DFT results

Gd2TlN in P6_3/mmc
functional: r²SCAN
volume per atom: 22.2 A^3/atom

Pd2CuIn in Pmmn
functional: r²SCAN
volume per atom: 15.2 A^3/atom

Cu2Fe5S8 in P-4m2
functional: r²SCAN
volume per atom: 20.4 A^3/atom

Rb2GaH3 in P-3m1
functional: HSEsol
volume per atom: 22.2 A^3/atom

K3Mn2Si2O8 in C2
functional: PBE
volume per atom: 16.4 A^3/atom

2H-NbSe2 in P6_3/mmc
functional: optB86b-vdW
volume per atom: 22.1 A^3/atom
experiment: volume = 21.44 Å³/atom (diffraction)

(As4S6)(AsCl3)(SCl4) in P1
functional: r²SCAN+D4
volume per atom: 28.2 A^3/atom

K9Cu2As4 in R-3m
functional: PBE
volume per atom: 34.1 A^3/atom

LiCo3CrS5 in R-3m
functional: r²SCAN
volume per atom: 17.1 A^3/atom

Cu2MnF6 in P-3m1
functional: PBE
volume per atom: 21.6 A^3/atom

PdCl2 in P-3
functional: r²SCAN+rVV10
volume per atom: 22.9 A^3/atom
experiment: PdCl2 (Pnnm): volume = 23.33 Å³/atom (diffraction)

Lu2WO6 in Fddd
functional: r²SCAN
volume per atom: 14.4 A^3/atom
experiment: Lu2WO6 (P2/c): volume = 11.96 Å³/atom (300 K, diffraction)

NiGaO(AsO4) in C2/c
functional: r²SCAN
volume per atom: 11.4 A^3/atom

Ba2Cu3O4Cl2 in I4/mmm
functional: r²SCAN+rVV10
volume per atom: 18.9 A^3/atom
experiment: volume = 19.10 Å³/atom (diffraction)

Li2NbCoAs2 in P-4m2
functional: r²SCAN
volume per atom: 16.4 A^3/atom

LaNiBe3 in I4mm
functional: PBE
volume per atom: 14.5 A^3/atom

LiRhSi in Pnma, no spin
functional: r²SCAN
volume per atom: 13.4 A^3/atom

Ti2InB2 in P-6m2
functional: r²SCAN
volume per atom: 12.9 A^3/atom

NdIr4B4 in P4_2/n
functional: PBE
volume per atom: 13.1 A^3/atom
experiment: volume = 12.81 Å³/atom (diffraction)

As2Se2S in P1
functional: HSE06+D3
volume per atom: 24.1 A^3/atom

Sr2TiReO6 in P4/m
functional: r²SCAN+U
volume per atom: 12.2 A^3/atom

BiB2O3F3 in P1
functional: HSE06
volume per atom: 13.0 A^3/atom

Li2CaGeO4 in Pmn2_1
functional: PBE
volume per atom: 12.1 A^3/atom
experiment: Li2CaGeO4 (I-42m): volume = 10.89 Å³/atom (diffraction)

KSnAs in P6_3mc
functional: HSEsol
volume per atom: 30.7 A^3/atom
experiment: volume = 31.13 Å³/atom (diffraction)